wurtz-stannite Cu2FeSiS4: theory against experiment

Néel temperature
- lab: 14 K (from the magnetic susceptibility, on a powder)
- calculated, r2SCAN: 19 K

Density
- lab: 3.85 g/cm³ (orthorhombic, calculated from X-ray cell)
- calculated, r2SCAN: 3.94 g/cm³

Curie-Weiss temperature
- lab: -19.5 K (from the magnetic susceptibility, on a polycrystal)
- calculated, r2SCAN: -32 K